Hf4N3 (space group R-3m, #166) / DFT-r2SCAN / resistivity at 300 K: 34.4 μΩ cm
1T-zirconium ditelluride (space group P-3m1, #164) / DFT-PBEsol (remark: relaxed again to a volume 10% smaller than its try's) / resistivity at 300 K: 51.4 μΩ cm
ZrHfN2 (space group R-3m, #166) / DFT-r2SCAN / resistivity at 300 K: 18.6 μΩ cm
In3SnO6 (space group R-3) / DFT-PBEsol / resistivity at 300 K: 15.3 μΩ cm
Pd5RbSb3 (space group Cmcm, #63) / DFT-r2SCAN / resistivity at 300 K: 46.9 μΩ cm
RuNi2Ca4C5 (space group C2, #5) / DFT-PBEsol / resistivity at 300 K: 103.1 μΩ cm
NbPS (space group Immm, #71) / DFT-r2SCAN / resistivity at 300 K: 93.6 μΩ cm
La3Cu2Ge4 (space group C2/m) / DFT-r2SCAN / resistivity at 300 K: 68.7 μΩ cm
La2Cu2Ga (space group Immm) / DFT-PBEsol / resistivity at 300 K: 114.7 μΩ cm
Pb4Hg (space group R-3m, #166) / DFT-PBEsol / resistivity at 300 K: 21.5 μΩ cm
YZr2N3 (space group P-3m1) / DFT-PBEsol / resistivity at 300 K: 15.4 μΩ cm
ThLa (space group P4/mmm, #123) / DFT-PBEsol / resistivity at 300 K: 39.7 μΩ cm
Ni2ScGe (space group P63/mmc, #194) / DFT-PBEsol / resistivity at 300 K: 14.8 μΩ cm
vanadium aluminum carbide MAX phase / DFT-r2SCAN / resistivity at 300 K: 18.6 μΩ cm [lab value: resistivity 25 μΩ cm (300 K)]
thorium digermanide (space group Cmmm, #65) / DFT-PBEsol / resistivity at 300 K: 39.6 μΩ cm
Hf2PbC (space group P63/mmc) / DFT-r2SCAN / resistivity at 300 K: 16.6 μΩ cm